{"formula": "Ir1 Ti5 W4", "sg": "No. 123", "xc": "DFT (LDA)", "atomic volume [Å³ per atom]": 15.0}
{"formula": "Al1 C2 Hf7 N2", "sg": "No. 25", "xc": "DFT (PBEsol)", "atomic volume [Å³ per atom]": 15.0}
{"formula": "Mg1 Te7 Zn6", "sg": "No. 160", "case": "(112̄0) in-plane biaxial strain of +2.25%", "xc": "DFT (PBEsol)", "atomic volume [Å³ per atom]": 29.5}
{"formula": "Cu1 Nb1 O3", "sg": "No. 12", "case": "under uniaxial strain of +1.5% in the [001] direction", "xc": "DFT (r2SCAN)", "atomic volume [Å³ per atom]": 13.9, "experiment": "unstrained Cu1 Nb1 O3 (C2/m): volume 13.54 Å³/atom (diffraction)"}
{"formula": "C6 Pb2 Si3 Sn1", "sg": "No. 1", "xc": "r²SCAN+rVV10+SOC", "atomic volume [Å³ per atom]": 13.9}
{"formula": "Cd2 Ge1 O4", "sg": "No. 139", "xc": "BEEF-vdW", "atomic volume [Å³ per atom]": 12.1, "experiment": "Cd2 Ge1 O4 (Pnma): volume 13.54 Å³/atom (diffraction)"}
{"formula": "B12 Zr1", "sg": "No. 225", "case": "(001) in-plane biaxial strain of +1%", "xc": "DFT (PBEsol)", "atomic volume [Å³ per atom]": 7.8, "experiment": "unstrained B12 Zr1 (Fm-3m): volume 7.81 Å³/atom (140 K, diffraction)"}
{"formula": "Au1 Pd1", "sg": "No. 221", "xc": "MACE-MPA-0 (machine-learned potential)", "atomic volume [Å³ per atom]": 16.9}
{"formula": "Hf5 In2 N3", "sg": "No. 166", "xc": "N12", "atomic volume [Å³ per atom]": 15.2}
{"formula": "Bi2 Ga1 S6 Sb1", "sg": "No. 160", "xc": "SevenNet-l3i5+D3(BJ) (machine-learned potential)", "atomic volume [Å³ per atom]": 22.8}
{"formula": "C24H16S2", "sg": "P21/c", "case": "at 1 GPa", "xc": "HSE06+D3", "atomic volume [Å³ per atom]": 9.2, "experiment": "C24H16S2 (P21/c) at ambient pressure: volume 10.14 Å³/atom (293 K, diffraction)"}
{"formula": "ZnO2", "sg": "Fm-3m", "xc": "DFT (r2SCAN)", "atomic volume [Å³ per atom]": 9.7}
{"formula": "C1 Mo1 Nb1 Sn1", "sg": "No. 164", "xc": "DFT (PBEsol)", "atomic volume [Å³ per atom]": 15.0}
{"formula": "K1 Na1 Rb1 Sb1", "sg": "No. 187", "xc": "DFT (PBEsol)", "atomic volume [Å³ per atom]": 38.4}
{"formula": "Al3 Sc2 Ti2 W1", "sg": "No. 119", "xc": "DFT (PBEsol)", "atomic volume [Å³ per atom]": 17.0}
{"formula": "PrScOS2", "sg": "P4/nmm", "xc": "DFT (PBEsol)", "atomic volume [Å³ per atom]": 18.2}
{"formula": "Ba1 Hf1 O6 Sr1 V1", "sg": "No. 216", "case": "in the ferromagnetic phase", "xc": "WC", "atomic volume [Å³ per atom]": 12.9}
{"formula": "ε-Ti₂N", "sg": "No. 136", "case": "(100) in-plane biaxial strain of -1.2%", "xc": "SG4", "atomic volume [Å³ per atom]": 11.9, "experiment": "unstrained Ti2N (P42/mnm): volume 12.37 Å³/atom (diffraction)"}
{"formula": "U4B3C5", "sg": "Pmm2", "case": "+2.4% uniaxial strain along [100]", "xc": "DFT (PBEsol)", "atomic volume [Å³ per atom]": 11.4}
{"formula": "Cr7 Se8", "sg": "No. 12", "xc": "MACE-MPA-0 (machine-learned potential)", "atomic volume [Å³ per atom]": 19.5, "experiment": "volume 18.64 Å³/atom (diffraction)"}
{"formula": "Cd4 S1 Se3", "sg": "No. 25", "xc": "BLYP+D3(BJ)", "atomic volume [Å³ per atom]": 27.4}
{"formula": "Cu1 F6 Mg1 Na2", "sg": "No. 146", "xc": "DFT (r2SCAN)", "atomic volume [Å³ per atom]": 11.7}
{"formula": "C5 Nb1 Si3 Ti1", "sg": "No. 156", "case": "under uniaxial strain of +1% in the [0001] direction", "xc": "CHGNet 0.3.0 (machine-learned potential)", "atomic volume [Å³ per atom]": 11.7}
{"formula": "C20H10N4O2", "sg": "P-1", "case": "at 3 GPa", "xc": "r²SCAN+D3(BJ)", "atomic volume [Å³ per atom]": 8.7, "experiment": "C20H10N4O2 (P-1) at ambient pressure: volume 10.30 Å³/atom (296 K, diffraction)"}